DFT results

| compound | symmetry | system | theory | remark | result | observed |
|---|---|---|---|---|---|---|
| orthorhombic Ca3Ti2O7 | Cmc21 | +1.5% equibiaxial strain in (001), other strain components zero | HSE | - | computed direct band gap 4.011 eV | unstrained Ca3Ti2O7 (Cmc21): band gap 3.94 eV (single crystal, 300 K, optical absorption) |
| monoclinic Hf2Zr2S5Se3 | Pm | sheared by +4.5% between the [100] and [010] axes | rMGGAC | - | computed direct band gap 1.082 eV | - |
| monoclinic BaMg2Si2O7 | C2/c | +1.5% biaxial strain parallel to (001) | HSE | - | computed direct band gap 6.335 eV; strain energy 1.100 meV atom⁻¹; average in-plane stress (tensile positive) 0.821 GPa | - |
| orthorhombic Ga2BPAs2 | Imm2 | +2% biaxial strain parallel to (001) | vdW-DF-cx | - | computed direct band gap 0.625 eV | - |
| monoclinic C6H4S4 | P21/c | at 1.5 gigapascals | HISS | - | computed direct band gap 2.408 eV; directionally averaged hole effective mass (harmonic mean) 1.670 mₑ | - |
| orthorhombic Mg2Cd2ZnS5 | Imm2 | - | LDA | - | computed direct band gap 1.743 eV | - |
| SiC2N4 | Pn-3m | - | TASK | - | computed direct band gap 5.589 eV | - |
| cubic Cs2ScAgF6 | Fm-3m | - | HSE | - | computed direct band gap 5.912 eV; directionally averaged hole effective mass (harmonic mean) 2.539 mₑ | - |
| InGa2Al4N7 | R3m | - | HSE | - | computed direct band gap 2.494 eV | - |
| rhombohedral Sc3InO6 | R3 | in the Sc3VO6 lattice | GW (G0W0@r2SCAN) | - | computed direct band gap 6.220 eV; median optical excitation energy 10.25 eV | - |
| Hg2Zn3SSe4 | R3m | - | HSE | - | computed direct band gap 0.929 eV | - |
| cubic Fr2NiF6 | Fm-3m | -0.75% biaxial strain parallel to (001) | DSH | - | computed direct band gap 8.202 eV | - |
| rhombohedral BaSnO3 | R-3 | at 20 gigapascals | HSE | - | computed direct band gap 5.374 eV | BaSnO3 (cubic perovskite, Pm-3m) at ambient pressure: smallest direct gap 3.5 eV (approximate) |
| monoclinic LaY2Sc3O9 | Cm | in the LaY2Lu3O9 lattice | HSE | - | computed direct band gap 4.842 eV | - |
| In2ZrI6 | R-3 | - | HSE | - | computed direct band gap 2.058 eV | - |
| Sb2O2Se | Immm | at 0.5 GPa | HSE | doubtful | computed direct band gap 0.860 eV | - |
| Bi2YInO6 | Pc | -1.2% biaxial strain in the (001) plane | GGA-PBEsol | - | computed direct band gap 3.081 eV | - |
| rhombohedral Mo3S5Se | R3 | - | r2SCAN+rVV10 | - | computed direct band gap 0.676 eV | - |
| CaCu2S2 | P-3m1 | - | HSE12s | - | computed direct band gap 2.645 eV; directionally averaged hole effective mass (harmonic mean) 0.549 mₑ | - |
| orthorhombic Ti3Ni3Ge2Si | Imm2 | - | GGA-PBEsol | - | computed direct band gap 0.830 eV | - |
| tetragonal LaCuOTe | P4/nmm | - | GW (G0W0@HSE06) | - | computed direct band gap 2.461 eV | band gap 2.4 eV (powder, optical measurement) |
| monoclinic LuSbO4 | P21/c | - | DD-RSH-CAM | - | computed direct band gap 5.857 eV | - |
| α-NO2 | - | - | LDA | - | computed direct band gap 2.718 eV | - |
| ZnPbP2 | Aem2 | - | HSE | - | computed direct band gap 0.352 eV | - |